Calculated properties

[PET-OMat-S (machine-learned potential)] Cu₃RhAl₄ (#229): enthalpy of formation = -0.43 eV atom⁻¹
[TPSS] Mg₂Si (dimagnesium silicide) (#189) (remark: doubtful: it includes the strain energy of another functional's geometry): enthalpy of formation = -0.13 eV atom⁻¹ [experiment: Mg2Si (Fm-3m): formation enthalpy -67 kJ/mol, or -0.23 eV/atom]
[PBEsol+D3] LiCuInAlSe4 (I-4): enthalpy of formation = -0.73 eV atom⁻¹
[SevenNet-0 (machine-learned potential)] ordered Sr₀.₇₅Ca₀.₂₅Te (#65): enthalpy of formation = -1.73 eV atom⁻¹
[WC] Ta₂WTi₂ (#107) (remark: doubtful: it includes the strain energy of another functional's geometry): enthalpy of formation = 0.06 eV atom⁻¹
[PBEsol+SOC] Na₂Al₂Po₃Te (#42) (remark: doubtful: it includes the strain energy of another functional's geometry): enthalpy of formation = -0.41 eV atom⁻¹
[HSE] MoTaV2Ge2 (P4mm) (remark: doubtful: it includes the strain energy of another functional's geometry): enthalpy of formation = -0.37 eV atom⁻¹
[HSE] Ba₂TiTaO₆ (#225) (remark: doubtful: it includes the strain energy of another functional's geometry): enthalpy of formation = -3.17 eV atom⁻¹
[r²SCAN+D3(BJ)] Mg₂AgInSe₄ (#121) (remark: doubtful: it includes the strain energy of another functional's geometry): enthalpy of formation = -0.98 eV atom⁻¹
[vdW-DF3-opt1] Y5Zn (P4/mmm): enthalpy of formation = -0.11 eV atom⁻¹
[HSE06+D3(BJ)] InAlSSe (#6): enthalpy of formation = -0.76 eV atom⁻¹
[PET-MAD-S 1.6 (machine-learned potential)] FrAg₃S₂ (#164) (remark: doubtful: it relaxed to a cell whose proportions differ from the given one's by over 8%): enthalpy of formation = -0.50 eV atom⁻¹
[DFT-LDA] Ag₂Al₂SSe₃ (#5): enthalpy of formation = -0.64 eV atom⁻¹
[r²SCAN] MoTa2VC3 (R3m): enthalpy of formation = -0.51 eV atom⁻¹
[PET-MAD-S 1.6 (machine-learned potential)] Na₂LiInBr₄Cl₂ (#1): enthalpy of formation = -1.67 eV atom⁻¹
[r²SCAN] HfCuSiP (P4/nmm): enthalpy of formation = -0.71 eV atom⁻¹
[optB88-vdW] InAsO4 (Cmcm) (remark: doubtful: it includes the strain energy of another functional's geometry): enthalpy of formation = -1.33 eV atom⁻¹ [experiment: InAsO4 (phase not stated): formation enthalpy -233.8 kcal/mol (298 K)]
[r²SCAN] Sc2AlN3 (P21/m): enthalpy of formation = -1.88 eV atom⁻¹
[DFT-LDA] Sc₂ZrN₂ (#71): enthalpy of formation = -1.87 eV atom⁻¹
[MS2] AuAgCuZn (#216): enthalpy of formation = -0.10 eV atom⁻¹
[optB86b-vdW] Pd₅Al (#12) (remark: doubtful: it includes the strain energy of another functional's geometry): enthalpy of formation = -0.43 eV atom⁻¹
[PBEsol+SOC] ordered GeS₀.₄Te₀.₆ (#8) (remark: doubtful: it includes the strain energy of another functional's geometry): enthalpy of formation = -0.13 eV atom⁻¹
[GGA-PBEsol] BaY₂Ag₃ (#123): enthalpy of formation = -0.29 eV atom⁻¹
[r²SCAN] Sc₃Zr (#123): enthalpy of formation = 0.04 eV atom⁻¹
[DFT-LDA] ordered Hf₀.₈Zr₀.₂ (#87): enthalpy of formation = 0.06 eV atom⁻¹
[HSE] Ga₃AsP₂ (#36) (remark: doubtful: it includes the strain energy of another functional's geometry): enthalpy of formation = -0.49 eV atom⁻¹
[SevenNet-0 (machine-learned potential)] Sn₂ClF₅ (#107): enthalpy of formation = -2.16 eV atom⁻¹
[optB88-vdW] Ti₂Ge (#189): enthalpy of formation = -0.59 eV atom⁻¹
[BLYP+D3(BJ)] MgGe₄O₉ (#5): enthalpy of formation = -1.79 eV atom⁻¹
[r²SCAN] Ba₃GeS₅ (#215): enthalpy of formation = -1.80 eV atom⁻¹
[PET-OMat-S (machine-learned potential)] Mg₃Ti₂Ru (#123): enthalpy of formation = -0.14 eV atom⁻¹
[PET-OMat-S (machine-learned potential)] Sc₂AgGa₃ (#156): enthalpy of formation = -0.51 eV atom⁻¹